Calculated properties

Crystal, Space group, Case, Theory, Result, lab value
GeSiC2, R3m, -, PBEsol, lattice parameter along the a axis 3.147 Å; cell length c 16.15 Å; mass density 4.486 g/cm3; mean nearest-neighbour (NN) spacing 1.764 Å; minimum first-shell coordination distance d_min of C 1.580 Å; first-shell C bond distance (max.) 1.580 Å, -
tetragonal PTO (PbTiO3), P4mm, biaxially strained by +2.25% in the (001) plane, PBEsol, lattice parameter along the a axis 3.958 Å; cell length c 3.997 Å; mass density 8.036 g/cm3; mean nearest-neighbour (NN) spacing 2.022 Å; minimum first-shell coordination distance d_min of Ti 1.787 Å; first-shell Ti bond distance (max.) 1.995 Å, "unstrained PbTiO3 (macedonite, tetragonal, P4mm): density = 7.82 g/cm³ (natural mineral); unstrained PbTiO3 (tetragonal perovskite, P4mm): a = 3.902, c = 4.143 Å"
rhombohedral potassium niobium oxide, -, -, PBEsol, lattice parameter along the a axis 5.656 Å; cell length c 6.945 Å; mass density 4.659 g/cm3; mean nearest-neighbour (NN) spacing 2.073 Å; minimum first-shell coordination distance d_min of Nb 1.902 Å; first-shell Nb bond distance (max.) 2.110 Å, KNbO3 (Amm2): density = 4.59 g/cm³ (298 K)
fluorite CdF2, Fm-3m, -, PBEsol, lattice parameter along the a axis 5.376 Å; mass density 6.428 g/cm3; mean nearest-neighbour (NN) spacing 2.328 Å, "a = 5.398 Å (CaF2 type, powder, 303 K, X-ray diffraction), density = 6.382 g/cm³ (293 K)"
2H-tin(IV) sulfide, -, biaxially strained by -1% in the (0001) plane, PBE+D3(BJ), lattice parameter along the a axis 3.636 Å; cell length c 5.844 Å; mass density 4.537 g/cm3; mean nearest-neighbour (NN) spacing 2.576 Å; minimum first-shell coordination distance d_min of S 2.576 Å; first-shell S bond distance (max.) 2.576 Å, "unstrained SnS2 (CdI2 type, P-3m1): a = 3.643 Å (single crystal); unstrained SnS2 (berndtite, P-3m1): density = 4.5 g/cm³ (synthetic)"
cubic SrIr2, Fd-3m, -, PBEsol, lattice parameter along the a axis 7.640 Å; mass density 14.06 g/cm3; mean nearest-neighbour (NN) spacing 2.856 Å; minimum first-shell coordination distance d_min of Ir 2.701 Å; first-shell Ir bond distance (max.) 2.701 Å, a = 7.7 Å (C15)
rock-salt PbSe, Fm-3m, at 2 GPa, PBEsol, lattice parameter along the a axis 6.034 Å; mass density 8.653 g/cm3; mean nearest-neighbour (NN) spacing 3.017 Å; minimum first-shell coordination distance d_min of Pb 3.017 Å; first-shell Pb bond distance (max.) 3.017 Å; volumetric strain -3.394 %, "PbSe (clausthalite, cubic, Fm-3m) at ambient pressure: density = 8.1 g/cm³ (single crystal); PbSe (cubic, Fm-3m) at ambient pressure: a = 6.125 Å"
B1 potassium fluoride, -, at 5 GPa, PBEsol, lattice parameter along the a axis 5.099 Å; mass density 2.911 g/cm3; mean nearest-neighbour (NN) spacing 2.550 Å; minimum first-shell coordination distance d_min of K 2.550 Å; first-shell K bond distance (max.) 2.550 Å; volumetric strain -10.56 %, "KF (Fm-3m) at ambient pressure: a = 5.35 Å (experimental value quoted from Bührer), density = 2.5 g/cm³ (specific gravity)"
rhombohedral magnesium germanium nitride (MgGeN2), R3m, biaxially strained by +2.4% in the (0001) plane, PBEsol, lattice parameter along the a axis 3.276 Å; cell length c 16.05 Å; mass density 4.172 g/cm3; mean nearest-neighbour (NN) spacing 1.895 Å; minimum first-shell coordination distance d_min of Ge 1.766 Å; first-shell Ge bond distance (max.) 2.028 Å, "unstrained MgGeN2 (Pna21): density = 4.41 g/cm³ (X-ray density, X-ray powder diffraction)"
wurtzite beryllia, P63mc, biaxially strained by -0.5% in the (0001) plane, PBEsol, lattice parameter along the a axis 2.681 Å; cell length c 4.384 Å; mass density 3.043 g/cm3; mean nearest-neighbour (NN) spacing 1.639 Å; minimum first-shell coordination distance d_min of O 1.639 Å; first-shell O bond distance (max.) 1.653 Å, "unstrained BeO (P63mc): a = 2.69 Å; unstrained BeO (wurtzite, P63mc): density = 3.02 g/cm³ (ceramic, 298 K)"
WMo3, P4/mmm, -, PBEsol, lattice parameter along the a axis 3.136 Å; cell length c 6.273 Å; mass density 12.70 g/cm3; mean nearest-neighbour (NN) spacing 2.715 Å, -
hexagonal ReB2, P63/mmc, -, PBEsol, lattice parameter along the a axis 2.892 Å; cell length c 7.449 Å; mass density 12.79 g/cm3; mean nearest-neighbour (NN) spacing 1.952 Å; minimum first-shell coordination distance d_min of B 1.818 Å; first-shell B bond distance (max.) 1.818 Å, "a = 2.901, c = 7.482 Å (hexagonal ReB2 type, powder X-ray diffraction), density = 12.7 g/cm³"
tetragonal PtTe, P42/mmc, -, PBEsol, lattice parameter along the a axis 3.933 Å; mean nearest-neighbour (NN) spacing 2.592 Å; average distance from Te to its 4 nearest neighbors 2.592 Å, -
K2PdBr4, P4/mmm, -, r2SCAN, lattice parameter along the a axis 7.445 Å; cell length c 4.294 Å; mass density 3.518 g/cm3; mean nearest-neighbour (NN) spacing 2.729 Å; minimum first-shell coordination distance d_min of Br 2.460 Å; first-shell Br bond distance (max.) 2.460 Å, "a = 7.403, c = 4.293 Å, density = 3.559 g/cm³"
orthorhombic osmium diboride, Pmmn, biaxially strained by +2.4% in the (010) plane, PBEsol, lattice parameter along the a axis 2.931 Å; lattice parameter b 4.598 Å; cell length c 4.160 Å; mass density 12.55 g/cm3; mean nearest-neighbour (NN) spacing 1.933 Å; minimum first-shell coordination distance d_min of Os 2.196 Å, "OsB2 (orthorhombic, Pmmn): a = 4.685, b = 2.873, c = 4.077 Å (powder XRD, on the paper's own axes); unstrained OsB2 (Pmmn): density = 12.828 g/cm³ (X-ray)"
antifluorite Li2Se, Fm-3m, -1% biaxial strain in the (111) plane, PBEsol, lattice parameter along the a axis 5.916 Å; mass density 2.979 g/cm3; mean nearest-neighbour (NN) spacing 2.556 Å; minimum first-shell coordination distance d_min of Li 2.556 Å; first-shell Li bond distance (max.) 2.579 Å; ε⊥ (normal to the (111) plane) 0.450 %, "unstrained Li2Se (Fm-3m): density = 2.91 g/cm³; unstrained Li2Se (antifluorite, Fm-3m): a = 6.017 Å"
AlB2-type lutetium diboride, P6/mmm, -, PBEsol, lattice parameter along the a axis 3.216 Å; cell length c 3.657 Å; mass density 9.969 g/cm3; mean nearest-neighbour (NN) spacing 2.106 Å; average distance from Lu to its 12 nearest neighbors 2.606 Å, "a = 3.246, c = 3.704 Å (hexagonal), density = 9.656 g/cm³ (X-ray density)"
D022 tantalum trialuminide, -, at 6 GPa, PBEsol, lattice parameter along the a axis 3.779 Å; cell length c 8.385 Å; mass density 7.262 g/cm3; mean nearest-neighbour (NN) spacing 2.672 Å; minimum first-shell coordination distance d_min of Al 2.672 Å; first-shell Al bond distance (max.) 2.822 Å, "TaAl3 (I4/mmm) at ambient pressure: a = 3.841, c = 8.54 Å (293 K, diffraction), density = 6.9 g/cm³"
Ta, Im-3m, -, PBEsol, lattice parameter along the a axis 3.281 Å; mass density 17.02 g/cm3; mean nearest-neighbour (NN) spacing 2.841 Å; average distance from Ta to its 8 nearest neighbors 2.841 Å, "a = 3.303 Å (bcc, 85 K, powder X-ray diffraction), density = 16.6 g/cm³ (bulk)"
zinc-blende gallium(III) phosphide, -, at 4 GPa, PBEsol, lattice parameter along the a axis 5.359 Å; mass density 4.347 g/cm3; mean nearest-neighbour (NN) spacing 2.320 Å; minimum first-shell coordination distance d_min of P 2.320 Å; first-shell P bond distance (max.) 2.320 Å; volumetric strain -4.166 %, "GaP (F-43m) at ambient pressure: a = 5.45 Å (300 K), density = 4.13 g/cm³ (theoretical density)"
MAX-phase Zr2InN, -, -, r2SCAN, lattice parameter along the a axis 3.292 Å; cell length c 14.90 Å; mass density 7.395 g/cm3; mean nearest-neighbour (NN) spacing 2.486 Å, "a = 3.27, c = 14.83 Å (MAX phase), density = 7.53 g/cm³ (hexagonal, X-ray density)"
alpha-Ti, P63/mmc, -, PBEsol, lattice parameter along the a axis 2.902 Å; cell length c 4.586 Å; mass density 4.752 g/cm3; mean nearest-neighbour (NN) spacing 2.840 Å; average distance from Ti to its 12 nearest neighbors 2.871 Å, "a = 2.95, c = 4.684 Å (hcp, 298 K, average of several determinations), density = 4.5 g/cm³ (wire)"
trigonal InAl2N3, P3m1, -, PBEsol, lattice parameter along the a axis 3.229 Å; cell length c 8.018 Å; mass density 4.835 g/cm3; mean nearest-neighbour (NN) spacing 1.922 Å, -
rhombohedral KLaO2, R-3m, -, PBEsol, lattice parameter along the a axis 3.690 Å; cell length c 18.53 Å; mass density 4.789 g/cm3; mean nearest-neighbour (NN) spacing 2.543 Å, "a = 3.7, c = 18.71 Å (diffraction), density = 4.72 g/cm³ (α-NaFeO2 type, X-ray density)"
trigonal GaBP2, P3m1, -, PBEsol, lattice parameter along the a axis 3.488 Å; cell length c 5.907 Å; mass density 3.801 g/cm3; mean nearest-neighbour (NN) spacing 2.074 Å; minimum first-shell coordination distance d_min of Ga 2.246 Å; first-shell Ga bond distance (max.) 2.332 Å, -
tetragonal B2NAs, P-4m2, biaxially strained by +1% in the (001) plane, r2SCAN, lattice parameter along the a axis 3.021 Å; cell length c 4.260 Å; mass density 4.721 g/cm3; mean nearest-neighbour (NN) spacing 1.795 Å; minimum first-shell coordination distance d_min of As 1.981 Å; first-shell As bond distance (max.) 1.981 Å, -
HgTe, F-43m, -, PBEsol, lattice parameter along the a axis 6.518 Å; mass density 7.873 g/cm3; mean nearest-neighbour (NN) spacing 2.822 Å; average distance from Te to its 4 nearest neighbors 2.822 Å, "a = 6.461 Å (zinc-blende), density = 8.2 g/cm³ (300 K)"
galena (PbS), Fm-3m, -, PBEsol, lattice parameter along the a axis 5.902 Å; mass density 7.731 g/cm3; mean nearest-neighbour (NN) spacing 2.951 Å; average distance from Pb to its 6 nearest neighbors 2.951 Å, "a = 5.936 Å (cubic, 299 K), density = 7.5 g/cm³ (300 K)"
Heusler HfPd2Al, Fm-3m, -, PBEsol, lattice parameter along the a axis 6.348 Å; mass density 10.86 g/cm3; mean nearest-neighbour (NN) spacing 2.749 Å, "a = 6.373 Å (polycrystal, powder X-ray diffraction)"
rock-salt strontium sulphide, Fm-3m, at 6 GPa, PBEsol, lattice parameter along the a axis 5.787 Å; mass density 4.101 g/cm3; mean nearest-neighbour (NN) spacing 2.894 Å; minimum first-shell coordination distance d_min of Sr 2.894 Å; first-shell Sr bond distance (max.) 2.894 Å; volumetric strain -8.813 %, "SrS (Fm-3m) at ambient pressure: a = 6.02 Å (298 K), density = 3.643 g/cm³"
cubic niobium metal (Nb), Im-3m, -, PBEsol, lattice parameter along the a axis 3.268 Å; mass density 8.838 g/cm3; mean nearest-neighbour (NN) spacing 2.830 Å, "a = 3.3 Å (293 K, X-ray diffraction), density = 8.6 g/cm³ (fibre)"
B2 cobalt aluminide, -, at 10 GPa, PBEsol, lattice parameter along the a axis 2.779 Å; mass density 6.647 g/cm3; mean nearest-neighbour (NN) spacing 2.407 Å; minimum first-shell coordination distance d_min of Al 2.407 Å; first-shell Al bond distance (max.) 2.407 Å; volumetric strain -4.568 %, "CoAl (CsCl type, Pm-3m) at ambient pressure: a = 2.85 Å; CoAl (B2, Pm-3m) at ambient pressure: density = 6.14 g/cm³ (from lattice parameters)"